First-principles data

Q: What does PBEsol give for hexagonal FeSe (space group P63/mmc)?
A: The volume per atom is 14.8 Å^3/atom.
In experiments on it, the volume is 17.06 Å³/atom (diffraction).

Q: What does LDA give for Ga₃AlN₄ (space group P3m1)?
A: The average electron effective mass is 0.22 m_0.

Task: estimate the MACE-MPA-0 (machine-learned potential) result for Ca2RuSnO6 (space group I4/m) (remark: not the ground state).
Answer: ΔHf -2.09 eV atom⁻¹

Q: What does LDA give for LaCu2 (space group P6/mmm)?
A: The density of states within about 0.2 eV of the Fermi energy is 0.568 states/eV per atom and the average Fermi velocity is 5.754 10⁵ m/s.